Computed values

Sc-Hf-Ir compound ScHfIr2 [P4/mmm, #123]
functional: PBEsol
lattice parameter along the a axis: 3.105 Å
c: 6.924 Å
theoretical density: 15.12 g/cm³
average distance from each atom to its closest neighbor: 2.791 Å

ZnGePAs [R3m], at 2 GPa
functional: r²SCAN
lattice parameter along the a axis: 3.895 Å
c: 19.02 Å
theoretical density: 4.862 g/cm³
average distance from each atom to its closest neighbor: 2.325 Å
shortest As nearest-neighbour distance: 2.484 Å
longest As–neighbour distance in the first coordination sphere: 2.533 Å

ordered Mg0.5Zn0.5Se0.5Te0.5 [I212121, #24], at 8 GPa
functional: HSE06
lattice parameter along the a axis: 5.863 Å
cell parameter along the b axis: 5.856 Å
c: 11.44 Å
theoretical density: 5.012 g/cm³
average distance from each atom to its closest neighbor: 2.460 Å
Mg-site bond length averaged over the 4 nearest neighbours: 2.569 Å

In5GaAsPSb4 [Cm, #8]
functional: r²SCAN
lattice parameter along the a axis: 19.36 Å
cell parameter along the b axis: 4.456 Å
c: 8.938 Å
theoretical density: 5.472 g/cm³
average distance from each atom to its closest neighbor: 2.646 Å
β angle of the conventional unit cell: 103.3 degrees

Mg3Pt2AuGa3 [P-62m]
functional: r²SCAN
remark: doubtful: the k-mesh, or the interpolation on it, may be too coarse
lattice parameter along the a axis: 6.900 Å
c: 3.779 Å

BaPtTe [I41md]
functional: r²SCAN
lattice parameter along the a axis: 4.670 Å
c: 16.06 Å
theoretical density: 8.722 g/cm³
average distance from each atom to its closest neighbor: 2.958 Å

Zr-Ag-Al compound ZrAgAl [P-6m2, #187]
functional: r²SCAN
lattice parameter along the a axis: 4.506 Å
c: 3.180 Å
theoretical density: 6.715 g/cm³
average distance from each atom to its closest neighbor: 2.750 Å

GaGeSb [R-3m]
functional: r²SCAN
lattice parameter along the a axis: 4.222 Å
c: 31.40 Å
theoretical density: 5.428 g/cm³
average distance from each atom to its closest neighbor: 2.541 Å

Co2CuSn [P4/mmm]
functional: PBEsol
lattice parameter along the a axis: 3.784 Å
c: 3.532 Å
theoretical density: 9.852 g/cm³
average distance from each atom to its closest neighbor: 2.588 Å
mean interatomic distance between cobalt and its 12 nearest neighbouring atoms: 2.618 Å

wurtzite InSb [P63mc], -0.75% uniaxial strain along [0001]
functional: r²SCAN
lattice parameter along the a axis: 4.630 Å
c: 7.553 Å
theoretical density: 5.603 g/cm³
average distance from each atom to its closest neighbor: 2.834 Å
shortest Sb nearest-neighbour distance: 2.834 Å
longest Sb–neighbour distance in the first coordination sphere: 2.836 Å
experiment: InSb (P63mc): a = 4.571, c = 7.522 Å (nanostructure, X-ray diffraction); unstrained InSb (sphalerite, F-43m): density 5.82 g/cm³

V-Mn-Ir-Ni compound VMnIrNi [Pmmm, #47], -1% uniaxial strain along [100]
functional: r²SCAN
remark: doubtful
lattice parameter along the a axis: 3.668 Å
cell parameter along the b axis: 3.636 Å
c: 3.821 Å
theoretical density: 11.63 g/cm³
average distance from each atom to its closest neighbor: 2.582 Å
shortest Ir nearest-neighbour distance: 2.582 Å

ordered Ba2Zn0.5Cd0.5 [Cmmm, #65], -3% biaxial strain in the (001) plane
functional: r²SCAN
lattice parameter along the a axis: 5.795 Å
cell parameter along the b axis: 14.93 Å
c: 6.068 Å
theoretical density: 4.600 g/cm³
average distance from each atom to its closest neighbor: 3.477 Å
shortest Ba nearest-neighbour distance: 3.471 Å